DFT results

1. Cs3RbMn2I8 (P-3m1, #164): r2SCAN+U+rVV10 volume 49.6 Å³ per atom
2. NaTl2CaCl5 (Cmc2_1, #36): r2SCAN+rVV10 volume 27.8 Å³ per atom
3. Sr2Ca4La (P3m1, #156): r²SCAN volume 46.1 Å³ per atom
4. Ag6AuZn2 (C2/m): r²SCAN volume 16.6 Å³ per atom
5. GaSnBrCl4 (C2/m, #12): r2SCAN+rVV10 volume 32.6 Å³ per atom
6. Cs3InV2Cl9 (C2/m, #12): r2SCAN+U+rVV10 volume 28.4 Å³ per atom
7. CaNi6As4 (P-6m2): r²SCAN volume 13.7 Å³ per atom
8. Ti4Ru3Cu (Pmmm, #47): r²SCAN volume 14.4 Å³ per atom
9. Ni5GaSb (P4/mmm): r²SCAN volume 12.9 Å³ per atom
10. Cu2Au12Zn5 (C2/m): r²SCAN volume 16.6 Å³ per atom
11. La8GeTe4S3 (R-3m, #166): r2SCAN+rVV10 volume 30.1 Å³ per atom
12. V3Pd2 (I4/mmm, #139): r²SCAN volume 14.1 Å³ per atom
13. Ti2MnCo (P4/mmm, #123): r²SCAN volume 13.0 Å³ per atom
14. Na4PbCe3S8 (R-3m, #166): r²SCAN volume 24.6 Å³ per atom
15. KScP2O7 (P21/c): r²SCAN volume 14.2 Å³ per atom; vs experiment: volume = 14.15 Å³/atom (293 K, diffraction)
16. C7H5FO2 (P21/c): r2SCAN+rVV10 volume 9.4 Å³ per atom
17. ScMgSi (I4/mmm): r²SCAN volume 19.2 Å³ per atom
18. NdZn3 (Pnma): r²SCAN volume 19.3 Å³ per atom
19. La2Ni4InAs3 (P-4m2, #115): r²SCAN volume 17.7 Å³ per atom
20. K2Pd(OH)6 (R-3, #148): r²SCAN volume 9.9 Å³ per atom
21. SrIrGe (P6_3/mmc, #194): r²SCAN volume 23.6 Å³ per atom
22. MgAlH5 (C2221): r²SCAN volume 8.9 Å³ per atom
23. Zr6Nb2O17 (C2, #5): r²SCAN volume 10.8 Å³ per atom
24. Cs3SbSe4 (Pnma, #62): r2SCAN+rVV10 volume 39.4 Å³ per atom